* LiCaCl3 (space group #161): r²SCAN+D3(BJ)-ATM (remark: doubtful: it includes the strain energy of another functional's geometry) energy of formation -2.52 eV per atom
* Os2S5 (space group C2/m): hybrid DFT (HSE06) volume 20.3 Å³ per atom
* Ti2TaNb3 (space group P3m1), on the lattice of Ti2TaW3: DFT (r2SCAN) resistivity from phonons at 300 K (in the basal plane) 62.15 μΩ cm, resistivity from phonons at 300 K (along c) 35.02 μΩ cm, electron-phonon coupling constant λ 1.278, electrons' mean free path at 300 K 1.811 nm
* KInS2 (space group #160), in the TlInS2 lattice: DFT (r2SCAN) calculated band gap 2.49 eV
* Y2ScPt6Pd3 (space group C2/m), +1.5% biaxial strain in the (010) plane: DFT (r2SCAN) volume 17.0 Å³ per atom
* Si4C3Ge (space group Pmm2), +1% biaxial strain in the (001) plane: rev-vdW-DF2 density of states within about 0.2 eV of the Fermi level 0.102 states/eV per atom, mean in-plane stress, positive in tension 2.935 GPa
* Ra2AsI (space group #166): DFT (r2SCAN) mean electron mass 0.46 electron masses
* NaYO2 (space group #194), uniaxial [11-20] strain of +1%: hybrid DFT (HSE06) calculated band gap 5.44 eV
* B1 VC: DFT-PBEsol lattice constant a 4.116 Å, density 5.997 g/cm³, mean distance to the nearest neighbour 2.058 Å, shortest distance from V to its first shell of neighbours 2.058 Å, longest distance from V to its first shell of neighbours 2.058 Å [experimental value: a = 4.16 Å, density = 5.8 g/cm³ (given as specific gravity)]
* In2AlGaSe4 (space group #121): HISS calculated band gap 0.34 eV
* V2Ta (space group #164), in the V2W lattice: DFT (r2SCAN) density of states within about 0.2 eV of the Fermi level 1.432 states/eV per atom, mean Fermi velocity 3.157 10⁵ m/s, Drude plasma energy (mean over directions) 6.570 eV, Drude plasma energy (in the basal plane) 6.284 eV, Drude plasma energy (along c) 7.108 eV, resistivity times mean free path, ρλ (mean over directions) 4.950 10⁻¹⁶ Ω m²
* Mg2TiCu (space group #139), in the Mg2ZrCu lattice: hybrid DFT (HSE06) calculated band gap 0.00 eV
* CuGaSeTe (space group I212121), +2.4% biaxial strain in the (100) plane: DFT-PBEsol energy relative to the unstrained cell 6.327 meV/atom, mean in-plane stress, positive in tension 1.709 GPa
* Al3BP3As (space group #25), biaxially strained by +1.5% in the (001) plane, cell otherwise fixed: DFT (r2SCAN) lowest optical phonon at the zone centre (negative if imaginary) 105.9 cm⁻¹
* Sr2CuInO3Se (space group P4/nmm), on the lattice of Sr2CuInO3S: GW (G₀W₀@r²SCAN) calculated band gap 1.74 eV [experimental value: unstrained Sr2CuInO3Se (P4/nmm): band gap = 1.88 eV (powder, diffuse reflectance)]
* NbMoCN (space group #160): TPSS density of states within about 0.2 eV of the Fermi level 0.426 states/eV per atom, mean Fermi velocity 4.829 10⁵ m/s
* BaSnF6 (space group #148): DFT (LDA) volume 13.6 Å³ per atom
* NaLi2MoF6 (space group R-3): hybrid DFT (HSE06) volume 12.2 Å³ per atom
* AuCu I: EAM (force field) lowest optical phonon at the zone centre (negative if imaginary) 138.6 cm⁻¹
* Ga2Al3As4P (space group #160): DFT-PBEsol energy of formation -0.41 eV per atom
* Hf4GeC3 (space group #221): DFT-PBEsol longitudinal speed of sound in a polycrystal 5.669 km/s, transverse speed of sound in a polycrystal 3.392 km/s, elastic Debye temperature 463.5 K
* Cu2ZnSiS2Se2 (space group #42): DFT-PBEsol bulk modulus 82 GPa
* In2Ga2PSb3 (space group #160): DFT (r2SCAN) lowest optical phonon at the zone centre (negative if imaginary) 31.87 cm⁻¹
* IrNi (space group #123): N12 resistivity times mean free path, ρλ (in the basal plane) 4.704 10⁻¹⁶ Ω m², resistivity times mean free path, ρλ (along c) 5.315 10⁻¹⁶ Ω m²